DFT results

We ran HSE on CaBiMgTaO6 (space group Pc) and found that its volume per atom is 12.2 Å3/atom.
We ran r²SCAN on monoclinic CaFeSi (space group #6) (spin-paired calculation) and found that its volume per atom is 18.5 Å3/atom.
When orthorhombic Zr40Si10N21 (space group #38) (spin-paired calculation) is calculated with r²SCAN, the volume per atom is 15.3 Å3/atom.
When triclinic ordered Ag2Te0.5Se2.5 (space group #2) is calculated with r2SCAN+rVV10, the volume per atom is 23.5 Å3/atom.
We ran r2SCANh on orthorhombic Cu9Al27SbAs17Se18 (space group #25) and found that its volume per atom is 22.3 Å3/atom.
When TiNb4Mo3 (space group Im-3m) is calculated with r²SCAN, the volume per atom is 16.8 Å3/atom.
When monoclinic RhSb2 (space group #14) is calculated with r2SCAN+rVV10, the volume per atom is 21.9 Å3/atom. Experimentally, it has a volume of 21.58 Å³/atom (diffraction).
When trigonal Zr16H (space group #156) (spin-paired calculation) is calculated with r²SCAN, the volume per atom is 22.4 Å3/atom.